Computed values

Task: estimate the anisotropic Eliashberg theory in PBEsol result for trigonal In3Te2Tl [P3m1].
Answer: superconducting critical temperature Tc (anisotropic Migdal–Eliashberg) 1.2 K

Task: estimate the r2SCAN+rVV10 result for hexagonal Cs2Pt [P63/mmc].
Answer: crystal density 7.08 g cm⁻³ and cohesive energy Ec 2.65 eV per atom

Q: What does r2SCAN+rVV10 give for rhombohedral B2KO6Ta [R-3]?
A: The ΔHf is -2.8 eV per atom.

Task: estimate the DFT (PBEsol) result for orthorhombic BaNNbO2 [Pmc21].
Answer: volume per atom 14 Å³/atom

Q: What does a calculation of effective masses (r2SCAN on HSE06+D3's structure, without spin-orbit coupling) give for InTeI [P21/c]?
A: The average hole effective mass is 0.87 m₀, the electron density-of-states effective mass is 0.98 m₀, the lightest principal electron mass is 0.39 m₀, the m*e along the heaviest axis is 2.86 m₀, the interband spacing to the next-higher band at the electron band edge is 0.16 eV and the hole DOS mass is 1.12 m₀.

Task: estimate the a learned potential result for tetragonal BeCoNb4 [P4/mcc] (pair: Be Co).
Answer: minimum ΔE_swap for one atom pair (MLIP energies and geometries, no DFT relaxation) -0.27 eV and machine-learned potential energy difference, lowest competing ordering minus the given structure, in cells relaxed by that potential and not by DFT (smallest cells, or any size if clearly below that structure) -18 meV/atom

Task: estimate the r2SCAN meta-GGA result for CoPdBe2 [P4/mmm].
Answer: net spin moment 0.0 Bohr magnetons per atom

Task: estimate the r2SCAN meta-GGA result for CaMg2 [Fd-3m].
Answer: crystal density 1.73 g cm⁻³, energy above the convex hull of competing phases -50 meV/atom, cohesive energy Ec 1.96 eV per atom and D(EF) 0.60 per eV per atom

Q: What does r2SCAN meta-GGA give for monoclinic CsSb2Zn [P21/c]?
A: The volume per atom is 38 Å³/atom.

Q: What does DFT (PBEsol) give for cubic Al2IrRh [Fm-3m]?
A: The logarithmically averaged phonon energy ħω_log is 17.7 meV and the electron–phonon coupling constant times mean square phonon energy is 116 meV².

Task: estimate the r2SCAN+rVV10 result for orthorhombic HfK2O3 [Cmc21].
Answer: crystal density 4.87 g cm⁻³, energy above the convex hull of competing phases 22 meV/atom and cohesive energy Ec 5.60 eV per atom

Q: What does r2SCAN+D4, averaged at 300 K give for orthorhombic AgF3H2 [Immm]?
A: The average hole effective mass is 2.36 m₀.

Task: estimate the r2SCAN+rVV10 result for AlB2-type B2Ca.
Answer: net spin moment 0.0 Bohr magnetons per atom

Task: estimate the an independent-particle absorption spectrum (r2SCAN, shifted to HSE06's gap) result for alpha-Ga2O3 [R-3c].
Answer: birefringence value (Δn) at λ = 589 nm 0.028, optical constant n at 589 nm 1.94 and calculated offset of the absorption edge above Eg 0.25 eV
In experiments on Ga2O3 (R-3c), the refractive index is 2.01 (film, 269 nm, at 633 nm, spectroscopic ellipsometry).

Task: estimate the HSE06 hybrid DFT result for hexagonal O3W [P63/m].
Answer: calculated min. direct gap 4.91 eV
In the lab, O3W (P21/c) shows a smallest direct gap of 3.5 eV (direct optical gap, photoelectrochemical).

Q: What does r2SCAN+rVV10 give for orthorhombic AuNa2Sb [Cmcm]?
A: The crystal density is 6.03 g cm⁻³, the energy above the convex hull of competing phases is -45 meV/atom and the cohesive energy Ec is 2.73 eV per atom.

Task: estimate the r2SCAN+rVV10 result for Cs2GeCl2F4 [I4/mmm].
Answer: ΔHf -2.6 eV per atom

Q: What does at 0 K, r2SCAN give for monoclinic CsHO6Ta2 [Cc]?
A: The maximum clamped Pockels coefficient r^S is 23.92 pm/V, the maximum clamped electro-optic figure of merit n³r is 195.2 pm/V and the largest clamped electro-optic figure of merit n³r/ε with ε along the field is 5.55 pm/V.

Task: estimate the r2SCAN meta-GGA result for cubic Ba3OSi [Pm-3m].
Answer: ΔHf -1.4 eV per atom

Q: What does r2SCAN meta-GGA give for trigonal BaNb2O6 [P-31m]?
A: The volume per atom is 16 Å³/atom.
Experiment gives BaNb2O6 (P21/c) a volume of 13.86 Å³/atom (diffraction).

Task: estimate the r2SCAN meta-GGA result for Ti4OS7 [P21/m].
Answer: ΔHf -1.7 eV per atom

Q: What does r2SCAN+rVV10 give for orthorhombic AsH2LiO4 [Ama2]?
A: The crystal density is 3.18 g cm⁻³, the energy above the convex hull of competing phases is 45 meV/atom and the cohesive energy Ec is 4.06 eV per atom.

Q: What does r2SCAN, static, by perturbation theory give for orthorhombic CKNO [Ima2]?
A: The powder average of the second-order non-linear coefficient d at zero frequency is 0.69 pm/V and the maximum static SHG coefficient for parallel polarizations is 1.12 pm/V.

Q: What does HSE06 hybrid DFT give for orthorhombic CuLi3S2 [Ibam]?
A: The calculated min. direct gap is 3.07 eV.